DFT results

formula, symmetry, case, method, remark, result, lab value
Mg3Hg2SeTe4, R3m, -, HSE06, -, computed Eg (direct) 1.190 eV, -
Ca2LaIn9, I4/mmm, I4/mmm order with 67% unlike pairs, r²SCAN+SOC, -, mean density of states in a window of roughly ±0.4 eV centred on EF 0.492 states/eV per atom, -
MgGeO3, P2_1/m, -, r²SCAN+D3(BJ), -, harmonic mean of the directional hole effective masses 3.547 m0, -
InAlPAs, Pmm2, -, HSE06@PBE, -, computed band gap 1.8 eV, -
Zr3NiO, Cmcm, -1% biaxial strain in the (001) plane, PBEsol, -, mean density of states in a window of roughly ±0.2 eV centred on EF 0.650 states/eV per atom; strain energy Es 3.291 meV per atom; mean in-plane stress (negative in compression) -3.301 GPa, -
SrBi2S4, R-3m, -, rev-vdW-DF2, -, lowest zone-centre optic mode frequency (negative when imaginary) 31.41 cm^-1, -
LaAg3Sb2, P-3m1, -, r²SCAN, -, formation energy from the elements -0.5 eV per atom, -
Mg5Zn3S8, Pm, -, HSE06, -, formation energy from the elements -1.3 eV per atom, -
In3AsSb2, P-3m1, -1.6% uniaxial strain along [0001], r²SCAN, -, cell volume per atom 26 Å^3/atom, -
PbSnO3, C2/m, -, revPBE0, "doubtful: the k-points may have missed a band edge, or a crossing of bands", computed band gap 3.8 eV, "PbSnO3 (Fd-3m): band gap 2.8 eV (powder, UV-vis diffuse reflectance)"
CO2, Pnma, -, LDA, -, lowest zone-centre optic mode frequency (negative when imaginary) 58.28 cm^-1, -
Pt3Al, Cmmm, -, optB88-vdW, -, mean density of states in a window of roughly ±0.2 eV centred on EF 0.494 states/eV per atom; ⟨vF⟩ 4.577 10⁵ m/s, -
PtNi7, Cmmm, +2.4% biaxial strain in the (001) plane, PBEsol, -, mean density of states in a window of roughly ±0.2 eV centred on EF 1.647 states/eV per atom; spin polarisation of the electronic states near the Fermi level -75.95 %; maximum site-projected spin moment 0.660 Bohr magnetons; strain energy Es 9.631 meV per atom; mean in-plane stress (negative in compression) 5.481 GPa, -
AgTlRuF6, F-43m, -, PBEsol, -, total magnetic moment per atom 0.2 μB per atom, -
Sn3NbS3Se5, P3m1, -, r²SCAN+rVV10, -, mean density of states in a window of roughly ±0.4 eV centred on EF 0.203 states/eV per atom, -
Sr9Te2SeC9, P-62m, -, r²SCAN, -, formation energy from the elements -0.7 eV per atom, -